When CuCa2O3 in #71 is calculated with LDA, the cell length a is 3.181 Å, the unit-cell edge length b is 3.727 Å and the unit-cell parameter c is 11.866 Å. Measurements on it find a = 3.259, b = 3.779, c = 12.239 Å (diffraction, on the paper's own axes).
When CuBa2TeO6 in #12 is calculated with LAK, the cell length a is 10.440 Å, the unit-cell edge length b is 5.766 Å, the unit-cell parameter c is 10.217 Å and the ∠(a, c) is 107.58 deg.
When L10 IrNb is calculated with BEEF-vdW, the cell length a is 2.879 Å and the unit-cell parameter c is 3.899 Å. Measurements on IrNb (P4/mmm) find a = 2.848, c = 3.863 Å (diffraction).
We ran r2SCAN+D3 on CeCoIn5 in P4/mmm and found that its cell length a is 4.601 Å and its unit-cell parameter c is 7.453 Å. Experiment gives CeCoIn5 (P4/mmm) a = 4.613, c = 7.551 Å (time-of-flight neutron powder diffraction).